DFT results

HfZrGe<sub>2</sub>O<sub>8</sub> in I-4, #82, biaxial ε<sub>∥</sub> = +0.8%, (001) plane by MACE-MPA-0+D3(BJ) (machine-learned potential) → cell volume per atom 11 Å3/atom
B2 MgAu in Pm-3m by EAM (force field) → cell volume per atom 19 Å3/atom [expt.: volume = 17.48 Å³/atom (diffraction)]
NiBi<sub>2</sub>SnO<sub>6</sub> in R3, #146 by PBEsol → cell volume per atom 13 Å3/atom
CsCl-type LuHg in Pm-3m by PBE → cell volume per atom 24 Å3/atom [expt.: volume = 23.46 Å³/atom (diffraction)]
TaMo in Cmmm, #65 by revPBE → cell volume per atom 17 Å3/atom
WTaSi<sub>4</sub> in Cmme, #67 by PET-OMAD-S (machine-learned potential) → cell volume per atom 14 Å3/atom
L12 ZrIr<sub>3</sub>, biaxial ε<sub>∥</sub> = +1%, (001) plane by PBE → cell volume per atom 16 Å3/atom [expt.: unstrained ZrIr3 (Pm-3m): volume = 15.33 Å³/atom (diffraction)]
ScB<sub>3</sub>N<sub>4</sub> in Imm2, #44 by optB88-vdW → cell volume per atom 11 Å3/atom
chalcopyrite AgInS2 in I-42d, +1% biaxial strain in the (110) plane by PET-OMat-S (machine-learned potential) → cell volume per atom 25 Å3/atom [expt.: unstrained AgInS2 (I-42d): volume = 24.16 Å³/atom (diffraction)]
KTi2CP in P4mm by LDA → cell volume per atom 21 Å3/atom
MgZn2O3 in Cm, Cm order with 50% unlike pairs by rigid-ion Morse (force field) → cell volume per atom 12 Å3/atom
Fe<sub>6</sub>ZnSi in P2/m, #10, uniaxial [100] strain of +1.6% by PBE → cell volume per atom 12 Å3/atom
Ge<sub>3</sub>ZrO<sub>8</sub> in P-4m2, #115 by LDA → cell volume per atom 10 Å3/atom
Cr<sub>2</sub>AlB<sub>2</sub> MAB phase, biaxial ε<sub>∥</sub> = +1%, (100) plane by r2SCAN → cell volume per atom 9 Å3/atom
PtNi<sub>5</sub> in Cmmm, #65, uniaxial [001] strain of +2% by PBE → cell volume per atom 12 Å3/atom
SnGeSi<sub>2</sub>O<sub>8</sub> in Imm2, #44 by SevenNet-l3i5+D3(BJ) (machine-learned potential) → cell volume per atom 9 Å3/atom
Sc<sub>2</sub>GaAlO<sub>6</sub> in P-6m2, #187, uniaxial [0001] strain of +1.6% by PBEsol → cell volume per atom 11 Å3/atom
GaAl<sub>3</sub>N<sub>4</sub> in P-43m, #215, 4 GPa by PBEsol+D3 → cell volume per atom 10 Å3/atom
In<sub>2</sub>PI in P-6m2, #187 by LDA → cell volume per atom 34 Å3/atom
copper (Cu) by r2SCAN → cell volume per atom 11 Å3/atom [expt.: volume = 11.81 Å³/atom (diffraction)]
cubic tungsten trioxide by PBEsol → cell volume per atom 14 Å3/atom [expt.: WO3 (P21/c): volume = 13.22 Å³/atom (diffraction)]
rock-salt scandium nitride in Fm-3m, #225, uniaxial [110] strain of -2.4% by SCAN → cell volume per atom 11 Å3/atom [expt.: unstrained ScN (Fm-3m): volume = 10.94 Å³/atom (diffraction)]
CsCl-type TiRu by r2SCAN → cell volume per atom 14 Å3/atom [expt.: volume = 14.42 Å³/atom (diffraction)]
BaSrNb<sub>2</sub>O<sub>6</sub> in P4/mmm, #123 by LDA → cell volume per atom 13 Å3/atom